First-principles data

crystal, symmetry, case, theory, remark, result, observed
Pb4CdSTe4, #166, "(0001) biaxial strain, ε = +1.6%", GW (G0W0 from r2SCAN), -, calculated E_g (direct) 0.967 eV, -
TiTaSb, #139, -, PBEsol+DMFT, -, maximum dynamically screened moment of a d shell in the paramagnetic state 0.218 Bohr magnetons; largest instantaneous d-electron local moment 1.689 Bohr magnetons; mass enhancement factor 1.220, -
FeIr3, #10, -, r2SCAN+rVV10, -, calculated bandgap 0.0 eV, -
Y2Ir2In, Immm, -, PET-OMat-S (machine-learned potential), -, lowest q = 0 optical phonon frequency ν_opt (minus sign if imaginary) 76.27 cm⁻¹, -
LaPtGe2As, #107, -, OFR2, -, V/N 20 Å³/atom, -
MgGeAs2O8, #12, -, r²SCAN, without LO-TO splitting, highest phonon wavenumber at q = 0 (without LO–TO splitting) 965 cm⁻¹, -
Ca4Si2Se7S, Pm, -, HSE, -, calculated bandgap 3.3 eV, -
K2Li4LaAcAs4, C2/m, -, GGA-PBEsol, -, V/N 25 Å³/atom, -
H3OBr, #160, -, MS2, -, calculated bandgap 5.1 eV, -
niobium diselenide (NbSe2), #136, under an applied pressure of 2.5 GPa, GGA-PBEsol, -, "a-axis length 6.279 angstrom; c 3.372 angstrom; density 6.267 g/cc; ⟨d_NN⟩ 2.516 angstrom; ⟨d_NN⟩ (Se site, 3-fold coordination) 2.535 angstrom", NbSe2 (P63/mmc) at ambient pressure: density 6.25 g/cm³
Sc3ZrCu2, P4/mmm, -, PET-OMat-S (machine-learned potential), -, bulk elastic modulus 78 GPa, -
W2RuPt, #123, -, GGA-PBEsol, -, formation energy -0.2 eV/atom, -
Ba2Ag, #140, -, GGA-PBEsol, -, in-plane ρλ product 19.52 10⁻¹⁶ Ω m²; ρλ figure of merit for c-axis transport 20.17 10⁻¹⁶ Ω m²; isotropic Poisson ratio (VRH) 0.320; longitudinal wave speed c_L in a polycrystal 2.268 km/s; S-wave velocity of the polycrystalline material 1.166 km/s; θ_D from the mean sound velocity 113.3 K, -
MgYScCo2, I-4m2, -, SevenNet-0 (machine-learned potential), -, elastic stiffness coefficient c44 19.61 GPa; isotropic Poisson ratio (VRH) 0.378; longitudinal wave speed c_L in a polycrystal 5.075 km/s; S-wave velocity of the polycrystalline material 2.248 km/s; θ_D from the mean sound velocity 284.6 K, -
ZrAuZn, #107, -, GGA-PBEsol, -, formation energy -0.4 eV/atom, -
La2W4SiGe3C2, I4mm, "+1.6% uniaxial strain along [110], other dimensions held", rev-vdW-DF2, -, calculated bandgap 0.0 eV, -
BaZrN2, I-42d, -, PET-OMat-S (machine-learned potential), -, arithmetic mean of the Voigt and Reuss shear moduli 32.03 GPa; aggregate Young's modulus Y (VRH) 84.70 GPa; relative total energy (P4/nmm phase taken as zero) 77.31 meV atom⁻¹; isotropic Poisson ratio (VRH) 0.322; longitudinal wave speed c_L in a polycrystal 4.802 km/s; S-wave velocity of the polycrystalline material 2.459 km/s, -
HfOsCoGa, #216, -, PBEsol+DMFT, -, maximum dynamically screened moment of a d shell in the paramagnetic state 0.120 Bohr magnetons; largest instantaneous d-electron local moment 1.425 Bohr magnetons; mass enhancement factor 1.366, -
ordered Mg0.2Hg0.8S, #119, -, HSE, -, calculated E_g (direct) 0.978 eV, -
Ti2MoRu, #123, -, GGA-PBEsol, -, formation energy -0.4 eV/atom, -
CsRbCd2P2, #99, "(001) biaxial strain, ε = -1.6%", GGA-PBEsol, -, V/N 27 Å³/atom, -
Mo2NiGa, F-43m, on the lattice of Fe2NiGa, HSEsol, "doubtful: the cells may be in different spin or electronic states, so their differences needn't come from the stated change", average DOS within approximately ±0.2 eV of the Fermi level 0.210 states/eV per atom, -
Sr2LaYAg2Se6, #8, -, GGA-PBEsol, doubtful, mean clamped-ion dielectric constant 8.186; directionally averaged long-wavelength refractive index 2.861, -
TlGaCl5F, P1, -, r2SCAN+D3(BJ)-ATM, doubtful: it includes the strain energy of another functional's geometry, ΔH_mix relative to TlGaF6 (R-3) and TlGaCl6 (R-3) 28.09 meV atom⁻¹, -
Rb2Na2MgZn3As4, #42, under an applied pressure of 3 GPa, DSH, -, calculated E_g (direct) 1.468 eV, -
Mn3Pt, #221, "(110) biaxial strain, ε = +3%", GGA-PBEsol, doubtful, calculated bandgap 0.0 eV, "unstrained Mn3Pt (cubic L1_2, Pm-3m): band gap 0 eV (metallic, no gap)"
TaMoCN, #25, -, r2SCAN-L, -, formation energy -0.7 eV/atom, -
4H-tin disulfide, -, uniaxial strain ∥ [11-20]: -2.4%, rev-vdW-DF2, -, V/N 23 Å³/atom, -
TaTiMoS6, P3m1, -, rVV10, -, lowest q = 0 optical phonon frequency ν_opt (minus sign if imaginary) 20.71 cm⁻¹, -
BaSr3S4, Cmmm, -, CAM-B3LYP, -, V/N 29 Å³/atom, -
rutile (titanium dioxide), -, -, r²SCAN, -, V/N 10 Å³/atom, volume 10.38 Å³/atom (diffraction)
CdZn4S2Te3, #160, "(10-10) biaxial strain, ε = +0.8%", GGA-PBEsol, -, V/N 26 Å³/atom, -